Calculated properties

| crystal | space group | system | functional | remark | result | expt. |
|---|---|---|---|---|---|---|
| cubic MoCoBa2O6 (221) surface | Fm-3m | - | DFT (r2SCAN) | - | surface energy 0.94 J/m² | - |
| Al2SiTe | I-42d | interstitial C | r²SCAN, against HSE06's band edges | - | defect's donor level, below the conduction-band bottom 0.61 eV; defect's acceptor level, above the valence-band top 0.99 eV; defect's deepest level, from the nearer band edge 0.61 eV | - |
| tetragonal RuZr7Ba16O32 | P4/mmm | - | r²SCAN0 | the magnetic order is undecided | largest atomic moment 1.18 μB; magnetisation 0.03 T | - |
| rhombohedral Ta2Mg3O8 | R-3m | start: r²SCAN | G0W0 from r²SCAN | - | least direct gap by G0W0 from r2SCAN 6.98 eV; excess of the least direct gap over the band gap by G0W0 from r2SCAN 0.08 eV | - |
| tetragonal Zn2Ag9Sr (301) surface | I41/amd | - | DFT (PBEsol) | - | surface energy 1.01 J/m² | - |
| hexagonal Mg3BaLi2 | P6/mmm | - | r²SCAN+rVV10 | - | volume 28.1 Å³ per atom | - |
| tetragonal Al2ZnGeN4 | I-42m | Mg(i) | the study of a defect (r²SCAN, against HSE06's band edges, with one trapped carrier's self-interaction removed) | - | defect's formation energy in mid-gap, under the growth that favours it 4.66 eV; interstitial's formation energy in mid-gap, from its element 3.06 eV | - |
| hexagonal Pt3Sc3Li2 (0001) surface | P63/mcm | - | DFT (r2SCAN) | - | surface energy 1.16 J/m² | - |
| orthorhombic HfCa2O4 (130) surface | Pbam | - | DFT (r2SCAN) | - | surface energy 1.32 J/m² | - |
| W(N3)6 | P-3 | - | r²SCAN+rVV10 | - | formation energy 0.55 eV per atom | - |
| arsenopyrite-type RuSbTe | P21/c | - | hybrid DFT (HSE06) | - | calculated band gap 1.07 eV | band gap 0.5 eV (thermal gap, from data above 500 K, resistivity vs temperature) |
| Ba9Zn4N | I4/m | - | r²SCAN+rVV10 | - | bulk modulus 18 GPa | - |
| rhombohedral ULaO4 | R-3m | - | DFT (r2SCAN) | - | density 8.70 g/cm³; energy above competing phases -37 meV/atom; cohesive energy 7.21 eV/atom | - |
| trigonal TaGa3Ca3Si2O14 | P321 | - | DFT (r2SCAN) | - | formation energy -2.91 eV per atom | - |
| CdIn2GeN4 | I-42m | - | PBEsol-1/2 | - | excess of the least direct gap over the band gap in PBEsol-1/2 0.00 eV | - |
| Sc3Te | Cmcm | (041) surface | DFT (r2SCAN) | - | work function 3.48 eV | - |
| B27 TiSi | - | H(i) | DFT (r2SCAN) | - | binding energy of one added H atom -0.20 eV; volume that one added H atom takes up 0.8 Å³; change of the cell's net moment with one H atom added 0.00 μB | - |
| cubic Co8N (111) surface | Fm-3m | - | DFT (r2SCAN) | - | adsorption energy of H by r2SCAN -0.90 eV; adsorption energy of S by r2SCAN -2.062 eV; adsorption energy of H less that of S by r2SCAN 1.16 eV | - |
| hexagonal PtLi2 | P6/mmm | - | DFT (r2SCAN) | - | volume 13.3 Å³ per atom | volume 13.46 Å³/atom (diffraction) |
| trigonal GaCo3Fe2 | P-3m1 | - | DFT (r2SCAN) | - | density 8.69 g/cm³; energy above competing phases 6 meV/atom; cohesive energy 4.62 eV/atom; states at Fermi level 0.19 per eV per atom | - |
| cubic Co16Si15Bi (331) surface | Fm-3m | - | DFT (r2SCAN) | perhaps lowered by a distortion | surface energy 0.83 J/m² | - |
| Mn2Ga3 | P4/m | (121) surface | DFT (r2SCAN) | - | work function 4.40 eV | - |
| tetragonal CuBaSF | P4/nmm | - | the study of doping limits (r²SCAN+rVV10, against HSE06's band edges) | - | p-type doping limit above the valence-band top -0.76 eV; n-type doping limit below the conduction-band bottom 1.803 eV | - |
| tetragonal AgPd8 (100) surface | I4/mmm | - | DFT (r2SCAN) | - | surface energy 1.69 J/m² | - |